Computed values

We ran r2SCAN on CuTc₂Zr₃ (space group P4/mmm) and found that its volume is 17.6 Å³ per atom. We ran r2SCAN on YAg3Al2 (space group Cmcm) and found that its volume is 19.4 Å³ per atom. We ran r2SCAN on Ga₃IrLa₃Si₂ (space group P6̄2m) and found that its volume is 22.0 Å³ per atom. When Sn₄Cu₃PdLa₂ (space group P4̄m2) is calculated with r2SCAN, the volume is 21.8 Å³ per atom. We ran r2SCAN on Li3Gd(BO3)2 (space group P21/c) and found that its volume is 10.4 Å³ per atom. Experimentally, Li3Gd(BO3)2 (P21/c) has a volume of 10.52 Å³/atom (diffraction). When LaBaSe₂ (space group P6₃/mmc) is calculated with r2SCAN+rVV10, the volume is 31.4 Å³ per atom. When PtRh₅V₂ (space group Amm2) is calculated with r2SCAN, the volume is 13.6 Å³ per atom. When Be₂K₃F₈ (space group R3̄m) is calculated with r2SCAN, the volume is 13.9 Å³ per atom. We ran r2SCAN on Au₅Rh₂Ba₁₂ (space group C2/m) and found that its volume is 43.5 Å³ per atom. We ran r2SCAN on Fe₃V₄Y₂C₃ (space group C2/c) and found that its volume is 13.2 Å³ per atom. When Fe₈Ti₃Y (space group R3m) is calculated with r2SCAN, the volume is 14.2 Å³ per atom. When K₈OBr₃Cl₃ (space group R3̄m) is calculated with r2SCAN+rVV10, the volume is 33.8 Å³ per atom.